crystal & space group & system & lab value & theory & remark & result \\
\hline
Fe2TiO4 & Imma & - & Fe2TiO4 (ulvospinel, Fd-3m): formation enthalpy -1497.4 kJ/mol (298.15 K) & PBE+D3 & D3 may have made this false & E$_{f}$ -1.9 eV atom⁻¹ \\
Cu$_{4}$O$_{3}$ & I4$_{1}$/amd, tetragonal & r2SCAN-optimized structure & Cu4O3 (I41/amd): band gap 1.34 eV (film, UV-visible transmission) & TASK & - & calculated band gap 0.5 eV \\
palladium silicide (Pd$_{2}$Si) & P-62m, hexagonal & - & a = 6.49, c = 3.45 Å (C22 type) & optB88-vdW & - & unit cell dimension a 6.527 Å; cell parameter along the c axis 3.540 Å \\
W5Si3-type Cr$_{5}$Si$_{3}$ & - & - & - & r²SCANh & in its own antiferromagnetic order & magnetic moment 0.0 μB/atom \\